{"formula": "VAg3Te4", "sg": "P-43m", "case": "-1% biaxial strain in the (110) plane", "xc": "PET-OMat-S (machine-learned potential)", "volume [Å³/atom]": 34.0}
{"formula": "Al4AsO3", "sg": "I4/mmm", "xc": "DFT-PBEsol", "volume [Å³/atom]": 13.2}
{"formula": "CrB-type VB", "sg": "Cmcm", "xc": "DFT (LDA)", "volume [Å³/atom]": 8.6, "experiment": "volume 9.16 Å³/atom (295 K, diffraction)"}
{"formula": "Mg3Ca", "sg": "Fm-3m", "xc": "PET-OMAD-S (machine-learned potential)", "volume [Å³/atom]": 25.3}
{"formula": "Y3SbAsSe", "sg": "C2", "xc": "PET-OMat-S (machine-learned potential)", "volume [Å³/atom]": 26.3}
{"formula": "SnGe2SiO8", "sg": "Immm", "xc": "TM", "volume [Å³/atom]": 9.8}
{"formula": "Be2CaN2", "sg": "I4/mcm", "xc": "DFT (LDA)", "volume [Å³/atom]": 10.0, "experiment": "volume 10.64 Å³/atom (diffraction)"}
{"formula": "Ga2In2STeSe2", "sg": "Pm", "xc": "rVV10", "volume [Å³/atom]": 29.0}
{"formula": "NbSiAs", "sg": "P4/nmm", "xc": "r2SCAN+rVV10", "volume [Å³/atom]": 16.1, "experiment": "volume 16.04 Å³/atom (diffraction)"}
{"formula": "Be3HgS3Se", "sg": "R3m", "case": "-2% uniaxial strain along [11-20]", "xc": "vdW-DF2", "volume [Å³/atom]": 18.7}
{"formula": "AuKO2", "sg": "C2/m", "xc": "optB86b-vdW", "volume [Å³/atom]": 16.6, "experiment": "AuKO2 (Pmmm): volume 15.75 Å³/atom (diffraction)"}
{"formula": "ZrS", "sg": "P4/nmm", "case": "+0.8% biaxial strain in the (110) plane", "xc": "optB88-vdW", "volume [Å³/atom]": 18.3, "experiment": "unstrained ZrS (P4/nmm): volume 19.88 Å³/atom (diffraction)"}
{"formula": "PdPtY2", "sg": "Fm-3m", "xc": "MS2", "volume [Å³/atom]": 21.0}
{"formula": "NiRuV", "sg": "P-6m2", "xc": "vdW-DF", "volume [Å³/atom]": 13.2}
{"formula": "Na3TeF", "sg": "Pm-3m", "case": "+3.6% uniaxial strain along [111]", "xc": "DFT (LDA)", "volume [Å³/atom]": 19.5}
{"formula": "GaCoRuGe", "sg": "F-43m", "xc": "DFT-PBEsol", "volume [Å³/atom]": 12.6}
{"formula": "Hf2MnRh", "sg": "P4/mmm", "case": "-0.8% uniaxial strain along [110]", "xc": "DFT-r2SCAN", "volume [Å³/atom]": 16.2}
{"formula": "CsRb2NbSe3Te", "sg": "Cm", "case": "+2% uniaxial strain along [010]", "xc": "DFT (LDA)", "volume [Å³/atom]": 35.5}
{"formula": "TaZrCrRu", "sg": "P4mm", "xc": "DFT-PBEsol", "volume [Å³/atom]": 15.7}
{"formula": "GaF", "sg": "Imma", "xc": "DFT (LDA)", "volume [Å³/atom]": 16.2}
{"formula": "K2CO3", "sg": "P63/mcm", "xc": "DFT-PBEsol", "volume [Å³/atom]": 14.8, "experiment": "K2CO3 (P21/c): volume 15.66 Å³/atom (diffraction)"}
{"formula": "NO2", "sg": "P-1", "case": "at 2 GPa", "xc": "sX-LDA", "volume [Å³/atom]": 10.3, "experiment": "NO2 (P21/c) at ambient pressure: volume 13.54 Å³/atom (228 K, diffraction)"}
{"formula": "Sr2Sb2O2S3", "sg": "C2/m", "case": "+2.4% biaxial strain in the (001) plane", "xc": "DFT-r2SCAN", "volume [Å³/atom]": 22.8}
{"formula": "AgCsPo", "sg": "P4/nmm", "xc": "WC", "volume [Å³/atom]": 36.5}